Compound, Space group, System, Method, Remark, Result, measured
wurtzite CdTe, No. 186, "neutral Te vacancy (V(Te)), 36-atom cell", HSE06@PBE, -, calculated largest E_g near the Fermi energy 1.695 eV; calculated ε(lowest unoccupied) − ε(highest occupied) 1.695 eV, "CdTe (P63mc): band gap 1.47 eV (film, UV-Vis absorption)"
Na5NpO6, No. 12, -, PBEsol+SOC, -, calculated largest E_g near the Fermi energy 1.065 eV; calculated ε(lowest unoccupied) − ε(highest occupied) 1.065 eV, -
Al5As2GaSb4, No. 156, "neutral As-on-Sb antisite defect (As(Sb)) (site 4 of 4), 48-atom cell", optB88-vdW, -, calculated largest E_g near the Fermi energy 0.262 eV; calculated ε(lowest unoccupied) − ε(highest occupied) 0.262 eV, -
Al5N6Sc, No. 157, -, DFT (r2SCAN), -, calculated largest E_g near the Fermi energy 4.371 eV; calculated ε(lowest unoccupied) − ε(highest occupied) 4.371 eV, -
Bi2CaO6, No. 162, "neutral Bi vacancy (V(Bi)), 27-atom cell", LAK, -, calculated largest E_g near the Fermi energy 0.805 eV; calculated ε(lowest unoccupied) − ε(highest occupied) 0.000 eV, -
BF3Na2O4S, No. 2, "substitutional Mg on the Na site (Mg(Na)) (next to 3 F and 3 O), 1 in 8", optPBE-vdW, -, calculated largest E_g near the Fermi energy 5.602 eV; calculated ε(lowest unoccupied) − ε(highest occupied) 0.000 eV, -
AuLaS2, No. 57, "neutral interstitial S (S(i)), 32-atom cell", DFT (r2SCAN), -, calculated largest E_g near the Fermi energy 1.513 eV; calculated ε(lowest unoccupied) − ε(highest occupied) 1.513 eV, -
CdCu2S3SeSi, No. 8, "substitutional Cl on the S site (Cl(S)) (site 1 of 2), 1 in 12", DFT (PBEsol), -, calculated largest E_g near the Fermi energy 0.739 eV; calculated ε(lowest unoccupied) − ε(highest occupied) 0.000 eV, -
Ca2CoCuN2, No. 47, -, hybrid DFT (HSE06), -, calculated largest E_g near the Fermi energy 1.400 eV; calculated ε(lowest unoccupied) − ε(highest occupied) 1.400 eV; max. atomic spin moment m_s 1.737 μ_B, -
InAl2P2Sb, Cm, "Se substituting for P (next to 2 Al and 2 In), 8.33% Se", hybrid DFT (HSE06), -, calculated largest E_g near the Fermi energy 1.624 eV; calculated ε(lowest unoccupied) − ε(highest occupied) 0.000 eV, -
CdZn5S5Te, P3m1, -, DFT (r2SCAN), -, calculated largest E_g near the Fermi energy 0.551 eV; calculated ε(lowest unoccupied) − ε(highest occupied) 0.551 eV, -
AsCaClZn, -, "substitutional Te on the Cl site (Te(Cl)) in a sheet, 1 in 8", hybrid DFT (HSE06), -, calculated largest E_g near the Fermi energy 1.595 eV; calculated ε(lowest unoccupied) − ε(highest occupied) 0.000 eV, -
CuO4S, -, 2D sheet, hybrid DFT (HSE06), doubtful, calculated largest E_g near the Fermi energy 3.483 eV, -
Al3As3Ga4P4, No. 44, "neutral Ga vacancy (V(Ga)) (site 3 of 4), 28-atom cell", hybrid DFT (HSE06), -, calculated largest E_g near the Fermi energy 1.066 eV; calculated ε(lowest unoccupied) − ε(highest occupied) 0.000 eV, -
K2ZnTe2, C2/c, "neutral Te vacancy, 30-atom cell", r2SCAN+D4+SOC, -, calculated largest E_g near the Fermi energy 1.628 eV; calculated ε(lowest unoccupied) − ε(highest occupied) 1.628 eV, "undoped K2ZnTe2 (Ibam): band gap 3.0 eV (powder, optical)"
MgHg3Se4, P-43m, "Bi substituting for Se, 1 in 16", mBJ, -, calculated largest E_g near the Fermi energy 0.502 eV; calculated ε(lowest unoccupied) − ε(highest occupied) 0.000 eV, -
Cl6Hg3Se2Zr, No. 14, "substitutional Ga on the Hg site (Ga(Hg)) (site 1 of 2), 1 in 6", B3PW91, -, calculated largest E_g near the Fermi energy 1.583 eV; total magnetic moment per cell 1 μ_B; max. atomic spin moment m_s 0.263 μ_B, -
Pt3Se4Te2, -, sheet, hybrid DFT (HSE06), -, calculated largest E_g near the Fermi energy 1.532 eV; calculated ε(lowest unoccupied) − ε(highest occupied) 1.532 eV, -
In3Al2AsSb4, Imm2, -, AK13, -, calculated largest E_g near the Fermi energy 0.899 eV; calculated ε(lowest unoccupied) − ε(highest occupied) 0.899 eV, -
GdO4Ta, No. 13, "substitutional Hf on the Ta site (Hf(Ta)), 25% Hf", PBE0, -, calculated largest E_g near the Fermi energy 4.766 eV; total magnetic moment per cell 27 μ_B; max. atomic spin moment m_s 6.946 μ_B, -
Hf3Ti2S4Se6, -, sheet, hybrid DFT (HSE06), -, calculated largest E_g near the Fermi energy 0.895 eV; calculated ε(lowest unoccupied) − ε(highest occupied) 0.895 eV, -
BS3Tl3, No. 11, "substitutional As on the S site (As(S)) (site 2 of 2), 1 in 12", hybrid DFT (HSE06), -, calculated largest E_g near the Fermi energy 0.861 eV; calculated ε(lowest unoccupied) − ε(highest occupied) 0.000 eV, -
CO3Tl2, No. 12, "neutral Tl vacancy (V(Tl)) (4-fold site), 36-atom cell", DD-r2SCANH, -, calculated largest E_g near the Fermi energy 3.315 eV; calculated ε(lowest unoccupied) − ε(highest occupied) 1.442 eV; total magnetic moment per cell 1 μ_B; max. atomic spin moment m_s 0.289 μ_B, -
GaIn3S2Se2, No. 6, "substitutional Br on the Se site (Br(Se)) (next to 3 In), 25% Br", rev-vdW-DF2, -, calculated largest E_g near the Fermi energy 0.453 eV; calculated ε(lowest unoccupied) − ε(highest occupied) 0.000 eV, -